Simulation summary

formula	symmetry	case	observed	functional	remark	result
Zr₄AlSn	I422	-	-	r2SCAN meta-GGA	-	formation energy per atom -0.46 eV atom⁻¹
Sr₄Pd₄SbAs₃	Imm2	-	-	DFT (PBEsol)	-	cell volume per atom 24.0 Å³ per atom
CaV₂O₆	C2/m	-	formation enthalpy = -2329 kJ/mol (298 K, Kubaschewski's thermochemical tables)	DFT (PBEsol)	-	formation energy per atom -2.68 eV atom⁻¹
Hf₃Ge₃N₈	R-3m	-	-	r²SCAN+D3(BJ)-ATM	-	calculated energy band gap 1.79 eV
AuAgF₆	R-3	-	-	DFT (PBEsol)	doubtful: two programs disagree under PBEsol	m_e* 1.06 m_0
Ti3Fe2Zn	P4/mmm	at 2.5 GPa	-	SevenNet-l3i5 (machine-learned potential)	without LO-TO splitting	highest Γ-point phonon frequency 292 cm-1
SnPbHgO₂Cl₂	Cm	-	-	HSE06 hybrid DFT	-	calculated E_g (direct) 2.992 eV
Zr₃As	Pm-3n	-	-	WC	-	near-Fermi-level density of states (DOS, window half-width ≈ 0.2 eV) 1.346 states/eV per atom
ordered YSn₀.₅Ge₀.₅	Pm	-	-	rev-vdW-DF2	-	cell volume per atom 24.9 Å³ per atom
Zn3Se2Te	Imm2	+3% biaxial strain in the (001) plane	-	DFT (PBEsol)	-	cell volume per atom 24.6 Å³ per atom
YIr	P6₃/mmc	-	YIr (Pm-3m): volume = 19.65 Å³/atom (diffraction)	DFT (PBEsol)	-	cell volume per atom 22.3 Å³ per atom
CuPt	Pmma	-	CuPt (hongshiite, R-3m): density = 15.75 g/cm³	r2SCAN meta-GGA	-	crystallographic density D_x 15.95 g/cm3; mean NN distance 2.600 Å; lattice parameter a 4.360 Å; lattice parameter b 2.776 Å; unit-cell edge length c 4.449 Å; mean distance between the copper site and the 12 closest atoms 2.675 Å